DFT results

ZrSeHI, nanosheet, two monolayers stacked with a 180° twist, selenium above iodine by HSEsol => theoretical minimum vertical band gap 0.963 eV
L21 FeCo₂Al by DFT (PBEsol) => magnetization M 1.2 μB per atom [lab value: saturation moment per atom 1.323 μB (L2_1 Heusler, partly disordered, SQUID magnetometry)]